DFT results

formula, symmetry, system, theory, remark, result, expt.
AlCu2InS3Se, P1, -, r²SCAN, signs depend on the cell's orientation, linear electrooptic coefficient r23 (ionic term) -0.10 pm/V; linear electrooptic coefficient r42 (ionic term) -0.20 pm/V; linear electrooptic coefficient r41 (ionic term) -1.16 pm/V; linear electrooptic coefficient r52 (ionic term) -1.16 pm/V; linear electrooptic coefficient r63 (ionic term) -1.12 pm/V; linear electrooptic coefficient r22 (ionic term) -0.10 pm/V, -
CsNaPH, P3m1, -, r2SCAN+rVV10, -, one-dimensional r.m.s. amplitude of vibration of cesium atoms at 298 K 0.162 angstrom; one-dimensional r.m.s. amplitude of vibration of sodium atoms at 298 K 0.166 angstrom; one-dimensional r.m.s. amplitude of vibration of phosphorus atoms at 298 K 0.147 angstrom; one-dimensional r.m.s. amplitude of vibration of hydrogen atoms at 298 K 0.244 angstrom, -
Na4MgGe2Se6, C2, -, r²SCAN, -, root-mean-square displacement of germanium atoms along a at 298 K 0.095 angstrom; √⟨u_b²⟩ of Ge at 298 K 0.102 angstrom; square root of the c-axis mean-square displacement (MSD) of Ge at 298 K 0.104 angstrom; root-mean-square displacement of selenium atoms along a at 298 K 0.119 angstrom; √⟨u_b²⟩ of Se at 298 K 0.116 angstrom; square root of the c-axis mean-square displacement (MSD) of Se at 298 K 0.116 angstrom, -
EuSnF7, P21, -, r²SCAN, -, atomic volume 15.6 Å^3/atom, "volume 15.08 Å³/atom (293 K, diffraction)"
ordered Hg0.25Cd0.75Te, P-4m2, at 300 kelvin, r2SCAN+rVV10, -, frequency ω at which the normalized cumulative κ_L reaches 50% 30 cm⁻¹; frequency ω at which the normalized cumulative κ_L reaches 90% 76 cm⁻¹, -
monoclinic NbO4Pr, -, -, r²SCAN, -, formation energy from the elements -3.38 eV atom⁻¹, -
neodymium chromium oxide (NdCrO3), Pnma, at 600 kelvin, r2SCAN+U, -, upper cut-off frequency enclosing 50% of the integrated spectral thermal conductivity κ(ω) for 100 nm grains 73 cm⁻¹; upper cut-off frequency enclosing 90% of the integrated spectral thermal conductivity κ(ω) for 100 nm grains 303 cm⁻¹, -
ε-O5PV, Cc, mobile electrons, HSE06 with spin–orbit coupling, -, "Seebeck coefficient (1e+18 cm⁻³ doping, 600 K) -766 uV/K; Seebeck coefficient (1e+19 cm⁻³ doping, 600 K) -568 uV/K; Seebeck coefficient (1e+20 cm⁻³ doping, 600 K) -372 uV/K; Seebeck coefficient (1e+21 cm⁻³ doping, 600 K) -190 uV/K", -
B2C2La, P4/mbm, -, r2SCAN with spin–orbit coupling, "The undoped crystal's own electrons and holes change the coefficient by 10 μV/K or more up to 10²¹ per cm³ at 300 K, up to 10²¹ at 600 K and up to 10²¹ at 900 K, and the second set's often at heavier doping and lower temperature too. Those values, of which some even have their sign reversed, hang on the overlap, and on giving electrons and holes the same relaxation time. r2SCAN can close a real gap", relaxation-time-normalized electrical conductivity of the undoped crystal parallel to the a axis at 300 K 540 ×10¹⁸ per Ω m s; relaxation-time-normalized electrical conductivity of the undoped crystal parallel to the a axis at 600 K 540 ×10¹⁸ per Ω m s; relaxation-time-normalized electrical conductivity of the undoped crystal parallel to the a axis at 900 K 540 ×10¹⁸ per Ω m s; relaxation-time-normalized electrical conductivity of the undoped crystal parallel to the c axis at 300 K 260 ×10¹⁸ per Ω m s; relaxation-time-normalized electrical conductivity of the undoped crystal parallel to the c axis at 600 K 260 ×10¹⁸ per Ω m s; relaxation-time-normalized electrical conductivity of the undoped crystal parallel to the c axis at 900 K 270 ×10¹⁸ per Ω m s, -
Ga2S2Te, I4_1md, -, r²SCAN, signs depend on the cell's orientation, second-harmonic generation coefficient d33 11.1 pm/V; second-harmonic generation coefficient d31 -5.39 pm/V, -
MnRh3Ga2, P-3m1, -, PBEsol, -, plasma frequency of the majority-spin carriers 3.0 eV; majority-spin DOS at E_F 0.20 per eV per atom; λ (majority spin) 0.15; electron–phonon transport coupling constant λ_tr for majority-spin carriers 0.15; minority-spin plasma energy 2.2 eV; Fermi-level DOS of minority-spin electrons 0.09 per eV per atom, -
La5V3O7Se6, Pmmn, -, r²SCAN, -, saturation magnetization 0.12 T; spin polarization of the density of states at the Fermi level 100 %, -